Simulation summary

| compound | symmetry | system | functional | remark | result | lab value |
|---|---|---|---|---|---|---|
| AuAlTe₂(11-20) surface | R3m | 8.9-Å-thick slab | revPBE+D3(BJ) | - | calculated Eg^dir 1.458 eV | - |
| Nb₂WMo₂(100) surface | C2/m | 13.0-Å-thick slab | DFT-PBEsol | - | γ_surf 2.97 J/m^2 | - |
| distrontium cuprate (Sr₂CuO₃) | Immm | (001) slab, 6.4-Å-thick slab | DFT-PBE | - | ⟨dNN⟩ 2.169 Å; separation of the film's two opposite outermost atomic planes 3.922 Å; minimum distance between any two atoms 1.961 Å | - |
| GeSnO₄ | P2₁/c | - | DFT-PBE | - | cell parameter a 5.539 Å; b-axis length 4.692 Å; unit-cell parameter c 5.553 Å | - |
| MgZnSi₂P₃N | P1 | - | DFT-PBE | - | electron band mass 0.29 m_e | - |
| Al₂SeS | P6₃mc | sheet, 1L | PBEsol+D3(BJ) | doubtful | electron affinity (EA) 4.11 eV | - |
| platinum(II) sulfide (PtS) | P4₂/mmc | - | DFT-r2SCAN | - | cell volume per atom 18.7 A^3/atom | volume = 18.36 Å³/atom (diffraction) |
| FeB-type TiSi | Pnma | (100) surface, 6.5 Å film | DFT-PBEsol | doubtful | electronic DOS in a window of about ±0.2 eV centered on the Fermi energy 0.605 states/eV per atom | - |
| Pb2Bi2Te5 | P-3m1 | Ga substituting for Pb, 12.5% Ga | r2SCAN+rVV10 | - | cell parameter a 4.461 Å; unit-cell parameter c 18.26 Å; mean dopant–neighbour distance over the 3 closest atoms 2.609 Å; volumetric strain based on volume per atom -0.675 % | - |
| AgCuIn₂S₄(100) surface | I-4 | 14.0-Å-thick slab | DFT-HSE06 | - | calculated band gap Eg 1.75 eV | - |
| sodium ferrite (NaFeO₂) | R-3m | (11-20) slab, 7.1-Å-thick slab | DFT-r2SCAN | - | electronic DOS in a window of about ±0.2 eV centered on the Fermi energy 0.288 states/eV per atom; spin polarisation of the electronic states near the Fermi level 92.59 %; maximum local spin moment 3.667 μ_B | - |
| CuSeO4 | Cmcm | - | PBE+D3(BJ) | - | maximum local spin moment 0.651 μ_B | CuSeO4 (Pnma): ordered moment = 0.9 μB (for Cu, give or take 0.1, at 7.2 K, by neutron diffraction, on a powder) |
| CsCl-type rhodium aluminide(110) surface | - | 4.2-Å-thick slab | DFT (LDA) | - | workfunction 4.86 eV | - |
| Cd3Hg3S2Se4 | P3m1 | neutral Hg vacancy (site 2 of 3), 36-atom cell, from the pure elements | MACE-MPA-0+D3(BJ) (machine-learned potential) | - | E_form 1.41 eV | - |
| TiTa₂Al₉ | C2/m | - | DFT-PBE | - | electronic DOS in a window of about ±0.4 eV centered on the Fermi energy 0.267 states/eV per atom | - |
| Ti₂CS | P6₃/mmc | neutral Ti vacancy (VTi), relative to the pure elements, supercell of 32 atoms | SevenNet-l3i5 (machine-learned potential) | - | E_form 4.33 eV | - |
| VPtNi(010) surface | Imm2 | 5.5-Å-thick slab | r2SCAN+SOC | - | electronic DOS in a window of about ±0.2 eV centered on the Fermi energy 1.566 states/eV per atom | - |
| zinc-blende SiGe | F-43m | - | GFN1-xTB (tight binding) | - | G_VRH 39.31 GPa; Hill-averaged Young's modulus 100.7 GPa; ΔE_mix vs. Fd-3m Si and Fd-3m Ge -50.89 meV atom⁻¹; VRH Poisson's ratio 0.281; longitudinal wave velocity of the polycrystalline aggregate 5.972 km s⁻¹; shear sound speed (polycrystalline) 3.298 km s⁻¹ | - |
| 2H-silicon carbide(11-20) surface | P6₃mc | H-passivated thin film, t = 7.7 Å | MACE-MPA-0 (machine-learned potential) | - | E_surf with the bulk solid and H₂ molecules as reference states -0.368 J/m^2 | - |
| Ta2WRu | P4/mmm | (110) surface, 4.5 Å film | WC | - | electronic DOS in a window of about ±0.2 eV centered on the Fermi energy 1.020 states/eV per atom | - |
| barium monoferrite (BaFe₂S₄) | - | neutral Fe self-interstitial (Feᵢ), 28 atoms per supercell | DFT-r2SCAN | - | total spin moment ms of the cell 2 μ_B; maximum local spin moment 3.227 μ_B | - |
| high-temperature clinoenstatite (MgSiO3) | C2/c | - | rigid-ion Morse (force field) | - | cell volume per atom 11.0 A^3/atom | MgSiO3 (Pbca): volume = 10.43 Å³/atom (diffraction) |
| BiSbTe₃ | C2/m | neutral antisite Te on the Sb sublattice (TeSb), relative to the pure elements, supercell of 30 atoms | PBEsol+D3(BJ) | - | E_form 0.73 eV | - |
| ZnSiS₃(010) surface | Cc | 11.1-Å-thick slab | HSE06@PBE | - | calculated Eg^dir 3.174 eV | - |
| MgTaN₂(110) surface | P4/mmm | 6.5-Å-thick slab | DFT-r2SCAN | - | ⟨dNN⟩ 2.107 Å; separation of the film's two opposite outermost atomic planes 4.455 Å; minimum distance between any two atoms 2.038 Å | - |
| BeHg₂Zn(001) surface | P2₁ | 18.8-Å-thick slab | DFT-PBEsol | - | γ_surf 0.33 J/m^2 | - |
| Pb₆SeTe₅ | P-3m1 | Bi replacing Pb (BiPb) (site 3 of 3), sublattice concentration 1/18 | DFT-PBEsol | - | substitution energy 0.87 eV | - |
| Y₃TiO₆ | P-62m | P replacing O (PO) (next to 2 Ti), with 16.7% phosphorus | DFT-r2SCAN | - | cell parameter a 6.949 Å; unit-cell parameter c 4.535 Å; mean dopant–neighbour distance over the 2 closest atoms 2.268 Å; volumetric strain based on volume per atom 10.82 % | - |
| InGaAlN₃(11-20) surface | P3m1 | 6.6-Å-thick slab | PET-OMat-S (machine-learned potential) | - | γ_surf 1.44 J/m^2 | - |
| In₂Ga₃AlAs₆ | Cm | - | PET-OMat-S (machine-learned potential) | - | cell volume per atom 25.7 A^3/atom | - |
| FeCoNi | I4mm | (100) surface, 6.1 Å film | DFT-PBEsol | - | workfunction 4.46 eV | - |
| C11b niobium disilicide | - | - | DFT-r2SCAN | - | electronic DOS in a window of about ±0.2 eV centered on the Fermi energy 0.285 states/eV per atom; average vF 7.290 10⁵ m/s | - |